PBEsol gives Pd3CoPtNi5 (Pm) (-1.5% biaxial strain in the (001) plane) a DOS within ~0.2 eV of EF of 1.394 states/eV per atom, a spin polarization P close to the Fermi level of -64.32 %, a highest spin magnetic moment among all atomic sites of 1.857 Bohr magnetons, a strain-induced change in total energy of 6.347 meV/atom and a mean in-plane stress (negative in compression) of -5.704 GPa.
PBEsol gives tetragonal GeS2Sn4Te3 (I4/mmm, No. 139) (remark: without LO-TO splitting) a highest optical phonon frequency at Γ of 171 1/cm.
SCAN predicts that cubic Al4HfZr (F-43m, No. 216) has a theoretical VBM–CBM gap of 0.00 eV.
PBEsol gives tetragonal CdLiRbSe2 (I-4m2, No. 119) an electron effective mass of 0.17 m_0.
r2SCAN predicts that rhombohedral Ag6AsO8P (R3, No. 146) (-1.5% biaxial strain in the (10-10) plane) has an atomic volume of 14.0 Å³ per atom.
PBEsol gives GeSi5N8 (F-43m) a hole conductivity effective mass (directional harmonic mean) of 0.767 m_0.
HSE06 predicts that rhombohedral Al3GaN7Sc3 (R3m, No. 160) has a theoretical direct band gap of 3.159 eV.
OFR2 gives Mo3VSe4Te4 (Pm) (-3% uniaxial strain along [010]) a theoretical VBM–CBM gap of 0.00 eV.
HSE06 predicts that monoclinic C3GeSi7Sn (Cm, No. 8) has a theoretical VBM–CBM gap of 0.00 eV.
PET-OMat-S (machine-learned potential) gives tetragonal Ru8Zr (I4/mmm, No. 139) an atomic volume of 14.7 Å³ per atom.
PBEsol predicts that HTT La2NiO4 (+3.6% shear strain between [100] and [001]) (remark: not the ground state) has a DOS within ~0.2 eV of EF of 0.262 states/eV per atom, a spin polarization P close to the Fermi level of -57.79 % and a highest spin magnetic moment among all atomic sites of 0.363 Bohr magnetons. In the lab, unstrained La2NiO4 (P42/ncm) shows an ordered moment of 1.7 μB (for Ni, roughly).
HSE06 gives rhombohedral AlGaN7Sc5 (R3m, No. 160) (-1% biaxial strain in the (0001) plane) a theoretical VBM–CBM gap of 1.20 eV.
PBEsol gives Ti2InN (R3m) (-4.5% biaxial strain in the (11-20) plane, other dimensions held) a DOS within ~0.2 eV of EF of 0.516 states/eV per atom, an average vF of 2.849 10⁵ m/s, a strain-induced change in total energy of 74.87 meV/atom and a mean in-plane stress (negative in compression) of -21.06 GPa.
EAM (force field) gives monoclinic Co2Ni3Pt2 (C2/m, No. 12) (+0.8% uniaxial strain along [010]) a strain-induced change in total energy of 0.207 meV/atom and a σ (uniaxial, tension positive) of 0.727 GPa.
HSE06 predicts that monoclinic Al3Ga3Mn2 (P2/m, No. 10) has a magnetic moment of 0.77 μB per atom.
LDA predicts that monoclinic C3GaGe2NSi (Pm, No. 6) has an electron effective mass of 0.37 m_0.